First-principles data

We ran DFT (r2SCAN) on monoclinic Sr$_3$Al$_2$P$_4$ (100) (C2/c, monoclinic) and found that its surface energy is 0.7 J m⁻².
We ran DFT (r2SCAN) on tetragonal Li$_2$CdSiSe$_4$ (P$\bar{4}$2$_1$m, tetragonal) and found that its volume per atom is 24 A^3/atom.
We ran r2SCAN, at 300 K with vibrations on alpha-MnS (Fm-3m) and found that its vibrationally corrected r²SCAN volume at 300 K is 17.52 A^3/atom. Experimentally, it has a volume of 17.82 Å³/atom (diffraction).
We ran DFT (r2SCAN) on monoclinic LiSi$_6$N$_4$ (Cc, monoclinic) and found that its volume per atom is 13 A^3/atom.
When Nb2O5 (C2/m) is calculated with DFT (r2SCAN), the volume per atom is 14 A^3/atom. In experiments on Nb2O5 (C2/c), the volume is 11.91 Å³/atom (diffraction).
We ran DFT (r2SCAN) on orthorhombic Hf$_2$BN (Cmcm, orthorhombic) and found that its volume per atom is 12 A^3/atom.
We ran hybrid DFT (HSE06) on rhombohedral LaAg$_8$Al$_7$O$_{16}$ (R$\bar{3}$m, rhombohedral) and found that its calculated electronic band gap is 2.6 eV.
We ran DFT (r2SCAN) on the (10-10) surface of GeSi3 (R-3m) and found that its surface energy is 1.5 J m⁻².